tetragonal Sr2HfTiO6 (strontium hafnium titanium oxide) (space group P4/mmm), (100) biaxial strain, ε = -0.5% by CHGNet 0.3.0 (machine-learned potential) => volume 13.2 Å³ per atom
CsCl-type AlRu by DFT-PBE => density of states within about 0.2 eV of the Fermi level 0.806 states/eV per atom, mean Fermi velocity 5.498 10⁵ m/s, shear modulus (Hill average) 107.8 GPa, Young's modulus (Hill average) 275.0 GPa, elastic constant C11 314.9 GPa, elastic constant C12 147.8 GPa [experimental value: shear modulus = 106 GPa (polycrystal, experimental column of Table 8), Young's modulus = 267 GPa]
TiCo6Ge6 (space group P6/mmm), -2% biaxial strain in the (11-20) plane by DFT-PBE => density of states within about 0.4 eV of the Fermi level 0.807 states/eV per atom, energy relative to the unstrained cell 12.14 meV/atom, mean in-plane stress, positive in tension -7.896 GPa
orthorhombic Na3LiZn2S4 (sodium lithium zinc sulfide) (space group Imm2), +1.6% uniaxial strain parallel to [100] by DFT-PBEsol => calculated band gap 1.55 eV
Ba2TiRuO6 (space group Fm-3m) by RPBE => calculated band gap 0.00 eV
trigonal ordered In0.75Ga0.25Te (space group P3m1) by PBE+D3(BJ) => lattice constant a 4.250 Å, lattice constant c 17.38 Å, density 5.648 g/cm³, mean distance to the nearest neighbour 2.761 Å, shortest distance from Ga to its first shell of neighbours 2.623 Å, longest distance from Ga to its first shell of neighbours 2.738 Å
rhombohedral ordered Cd0.2Zn0.8S (space group R3m) by DFT-PBE => energy of formation -0.75 eV per atom
monoclinic ZrO2 (space group P21/c), shear strain of +2.4% between the [010] and [001] directions by DFT-PBEsol (remark: doubtful: the differences between the cells may be largely numerical noise or rounding) => mean electron mass 1.61 electron masses
tetragonal Pb3Zr2Te7 (lead zirconium telluride) (space group I4/mmm) by PET-OMat-S (machine-learned potential) (remark: without LO-TO splitting) => top optical phonon 223 cm⁻¹
tetragonal Ca2ZrTiO6 (calcium zirconium titanium oxide) (space group P4/mmm), at the lattice parameters of Sr2ZrTiO6 by HSEsol => calculated band gap 3.00 eV
cubic CdO (cadmium oxide) (space group F-43m) by DFT-PBEsol => volume 16.3 Å³ per atom [experimental value: CdO (Fm-3m): volume = 12.94 Å³/atom (diffraction)]
ZnO (zinc oxide) by PET-MAD-S 1.6+D3(BJ) (machine-learned potential) => volume 11.7 Å³ per atom [experimental value: volume = 11.90 Å³/atom (298 K, diffraction)]
tetragonal AlAg intermetallic (space group P4/mmm) by EAM (force field) => bulk modulus 93 GPa
ZrMo2S6 (zirconium molybdenum sulfide), sheet by DFT-PBEsol => mean distance to the nearest neighbour 2.429 Å, height between the outermost atoms 3.329 Å, lattice constant a 3.271 Å, lattice constant b 17.18 Å, mean distance from the Mo site to its 6 nearest neighbours 2.439 Å
NaCl-type HoBi, shear strain of +1.5% between the [110] and [001] directions by DFT-PBE => density of states within about 0.2 eV of the Fermi level 8.902 states/eV per atom, mean Fermi velocity 0.338 10⁵ m/s, spin polarisation near the Fermi level -96.10 %, largest spin moment on one atom 3.631 μB [experimental value: unstrained HoBi (tetragonally distorted rock-salt, antiferromagnetic, Fm-3m): ordered moment = 10.3 μB (single crystal, for Ho, single-crystal neutron diffraction refinement)]
monoclinic V2NbMoO8 (vanadium niobium molybdenum oxide) (space group Pm) by DFT-PBE => net moment 0.33 μB per atom
YSc2In2N5 (space group Imm2), +1% biaxial strain in the (001) plane by DFT (LDA) (remark: without LO-TO splitting) => top optical phonon 601 cm⁻¹
orthorhombic W3Re intermetallic (space group Immm), +1.6% uniaxial deformation along [010], cell otherwise fixed by EAM (force field) => energy relative to the unstrained cell 6.381 meV/atom, uniaxial stress, positive in tension 8.214 GPa
monoclinic FeCo2NiB4 (iron cobalt nickel boride) (space group Pm) by DFT-r2SCAN (remark: doubtful: it includes the strain energy of another functional's geometry) => energy of formation -0.24 eV per atom
MgZnCl4 (space group P-4m2), +2% uniaxial strain along [110] by LAK => calculated band gap 5.00 eV
orthorhombic ZrSi3O8 (space group Fmm2) by DFT-PBEsol => energy of formation -2.95 eV per atom
tetragonal KLaSn2O6 (potassium lanthanum tin oxide) (space group P4/mmm) by PBE0 => calculated band gap 3.41 eV
cubic W2Pt intermetallic (space group Fm-3m) by DFT-r2SCAN => density 16.86 g/cm³, mean distance to the nearest neighbour 2.621 Å, lattice constant a 6.052 Å, mean distance from the Pt site to its 8 nearest neighbours 2.621 Å
B2 NiAl by DFT-PBEsol => density of states within about 0.2 eV of the Fermi level 0.414 states/eV per atom, mean Fermi velocity 7.333 10⁵ m/s, shear modulus (Hill average) 78.04 GPa, Young's modulus (Hill average) 203.7 GPa, elastic constant C11 223.0 GPa, elastic constant C12 150.1 GPa [experimental value: shear modulus = 70 GPa (single crystal, aggregate average of measured single-crystal constants), Young's modulus = 188 GPa (polycrystal, 298 K), C11 = 212 GPa, C12 = 143 GPa (B2, single crystal, 298 K)]
orthorhombic Ge2N2O (space group Cmc21) by DFT-PBE => volume 14.3 Å³ per atom [experimental value: volume = 13.68 Å³/atom (diffraction)]
trigonal Ba2InVO6 (barium indium vanadium oxide) (space group P-3m1) by PBE+U => lattice constant a 5.860 Å, lattice constant c 14.48 Å
Ti2ZrCN2 (space group I4/mmm), -3% biaxial strain in the (110) plane by DFT-PBEsol => volume 10.1 Å³ per atom
LaInNi2O6 (space group R3) by DFT-PBEsol => density of states within about 0.2 eV of the Fermi level 0.392 states/eV per atom, spin polarisation near the Fermi level -14.60 %, largest spin moment on one atom 0.294 μB
rock-salt KCl (space group Fm-3m) by r²SCAN+rVV10 => Poisson's ratio (Hill average) 0.281, longitudinal speed of sound in a polycrystal 4.200 km/s, transverse speed of sound in a polycrystal 2.318 km/s, elastic Debye temperature 246.8 K [experimental value: Poisson's ratio = 0.27 (sylvite), longitudinal speed of sound = 3.88 km/s (sylvite, isotropic polycrystal average), transverse speed of sound = 2.19 km/s (isotropic average), Debye temperature = 227 K (from elastic constants)]
beta-Ta (space group P42/mnm) by MS2 => density of states within about 0.4 eV of the Fermi level 0.857 states/eV per atom
cubic ZrNi4Zn intermetallic (space group F-43m), +1.6% uniaxial deformation along [001], cell otherwise fixed by DFT (LDA) => density of states within about 0.2 eV of the Fermi level 0.593 states/eV per atom, energy relative to the unstrained cell 3.048 meV/atom, uniaxial stress, positive in tension 4.735 GPa
orthorhombic SnWO5 (tin tungsten oxide) (space group Amm2), (010) biaxial strain, ε = -2% by DFT-PBEsol => longest distance from O to its first shell of neighbours 2.050 Å, strain normal to the (010) plane 1.273 %